crystal & symmetry & system & functional & remark & result & lab value \\
\hline
tetragonal ordered Cd0.5Hg0.5Te & P-4m2 & As_Te, 1 of 16 replaced & r²SCAN & - & cell parameter a 4.617 Å; length of lattice vector c 6.530 Å; average distance from the dopant site to its 4 nearest neighbors 2.585 Å; relative change in volume per atom -1.652 % & - \\
tetragonal ordered W0.5Mo0.5Si2(1 1 0) surface & P4/mmm & t_film = 4.5 Å & optB88-vdW & - & work function 4.67 eV & - \\
trigonal ZnSiN2 (zinc silicon nitride) & P3m1 & (11-20) face, t_film = 10.7 Å & r2SCAN+D3(BJ) & - & E_surf 1.41 J/m² & - \\
MgTiB4 & P6/mmm & C substituting for B, 25% C & DFT-LDA & - & near-Fermi-level density of states (DOS, window half-width ≈ 0.4 eV) 0.246 states/eV per atom & - \\
rhombohedral ordered AlP0.75As0.25 & R3m & - & r²SCAN & doubtful: it includes the strain energy of another functional's geometry & formation energy from the elements -0.71 eV/atom & - \\
orthorhombic CrOCl (chromium(III) oxide chloride) & Pmmn & free-standing 2D crystal, 2-layer stack & vdW-DF-C09 & - & VBM depth below vacuum 5.58 eV & - \\
monoclinic PdAuSn6Bi2(0 0 1) surface & P2 & t_film = 5.9 Å & r²SCAN & doubtful: it includes the strain energy of another functional's geometry & E_surf 0.33 J/m² & - \\
trigonal CGeSi6(11-20) surface & P3m1 & t_film = 5.5 Å & GGA-PBEsol & doubtful: it includes the strain energy of another functional's geometry & E_surf 0.95 J/m² & - \\
orthorhombic ordered PtGe0.5Si0.5(0 1 0) surface & Pmc2_1 & t_film = 18.3 Å & GGA-PBE & - & near-Fermi-level density of states (DOS, window half-width ≈ 0.2 eV) 0.412 states/eV per atom & - \\
chalcopyrite CGSe(1 1 0) surface & - & t_film = 4.0 Å & PBE+D3 & - & EA 3.69 eV & CuGaSe2 (I-42d): electron affinity = 4 eV \\
orthorhombic TaNb2CN2(0 0 1) surface & Immm & t_film = 4.7 Å & rev-vdW-DF2 & - & work function 3.90 eV & - \\
cubic AcH2 (actinium dihydride) & Fm-3m & (1 1 1) face, t_film = 10.1 Å & DFT-LDA & - & near-Fermi-level density of states (DOS, window half-width ≈ 0.2 eV) 0.215 states/eV per atom & - \\
W2Ta & P-3m1 & (10-10) surface, 3.9 Å film & WC & - & work function 4.46 eV & - \\
NiPSe2S & - & free-standing 2D crystal & GGA-PBE & not the ground state & mean NN distance 2.211 Å; thickness d from the bottommost to the topmost atom 3.227 Å; cell parameter a 6.085 Å; b 10.47 Å; average S nearest-neighbor distance 2.072 Å; average Se nearest-neighbor distance 2.235 Å & - \\
ZnSnBi2 & R3m & - & SevenNet-0 (machine-learned potential) & - & formation energy from the elements 0.07 eV/atom & - \\
cubic HgTe (mercury(II) telluride) & F-43m & (1 1 0) face, t_film = 11.8 Å & HSEsol & - & VBM depth below vacuum 5.42 eV & HgTe (F-43m): ionisation energy = 5.5 eV (photoelectric threshold) \\
rhombohedral ordered Hg0.5Zn0.5Se(11-20) surface & R3m & t_film = 6.2 Å & PET-MAD-S 1.6 (machine-learned potential) & - & E_surf 0.31 J/m² & - \\
orthorhombic WCrSi4 & Cmmm & - & DFT-LDA & - & θD^el 695.1 K & - \\
orthorhombic PdPtGeSi & Pmn2_1 & - & GGA-PBEsol & - & mean Pt–neighbor distance (10 nearest neighbors) 2.695 Å & - \\
monoclinic HfVSe4(0 0 1) surface & P2_1/c & t_film = 11.9 Å & HSE & - & magnetic moment 0.17 μB per atom & - \\
trigonal Si3H & P-3m1 & - & DFT-LDA & doubtful: it includes the strain energy of another functional's geometry & formation energy from the elements 0.02 eV/atom & - \\
RuIr & P-6m2 & - & GGA-PBEsol & - & V/N 13.7 Å³ per atom & - \\
monoclinic GeSiN2O & Cc & - & GGA-PBE & - & electron effective mass m* 0.43 m₀ & - \\
rhombohedral BAlAsBi(11-20) surface & R3m & t_film = 7.9 Å & PBE+D4 & - & EA 4.17 eV & - \\
rhombohedral ordered Sn0.5Ge0.5(0001) surface & R-3m & H-terminated 21.2 Å slab & rVV10 & doubtful & near-Fermi-level density of states (DOS, window half-width ≈ 0.2 eV) 0.031 states/eV per atom & - \\
orthorhombic SiSe2 & Ibam & - & PBE+D3(BJ) & - & cell parameter a 5.861 Å; b 9.485 Å; length of lattice vector c 5.840 Å & a = 6.003 Å (quoted from Pearson's Handbook, on the paper's own axes) \\
FeAl2O4 & Fd-3m & Au substituting for Fe, 1 in 4 & GGA-PBEsol & - & cell parameter a 8.200 Å; average distance from the dopant site to its 4 nearest neighbors 2.146 Å; relative change in volume per atom 2.858 % & - \\
tetragonal ordered Ta0.5Nb0.5C & P4/mmm & - & MACE-MPA-0 (machine-learned potential) & - & Hill shear modulus 199.1 GPa; modulus of elasticity (Hill average) 504.9 GPa; elastic stiffness c11 617.5 GPa; elastic stiffness c12 288.1 GPa; elastic stiffness c13 185.2 GPa; elastic stiffness c33 707.6 GPa & - \\
CaMnSi & P4/nmm & (100) surface, 9.8 Å film & RPBE & - & work function 2.71 eV & - \\
orthorhombic GeC (germanium carbide) & Imm2 & free-standing 2D crystal, 1-layer-thick film & vdW-DF-cx & doubtful & near-Fermi-level density of states (DOS, window half-width ≈ 0.2 eV) 0.307 states/eV per atom & - \\
tetragonal Cd2ZnS2Se(1 0 0) surface & I-4m2 & t_film = 8.1 Å & PBE0@PBE & - & calculated bandgap energy 3.19 eV & - \\
rhombohedral LiGaTe2 (lithium gallium ditelluride) & R3m & neutral V_Te (next to 1 Ga and 3 Li), 28-site supercell & GGA-PBEsol & - & near-Fermi-level density of states (DOS, window half-width ≈ 0.4 eV) 0.059 states/eV per atom & - \\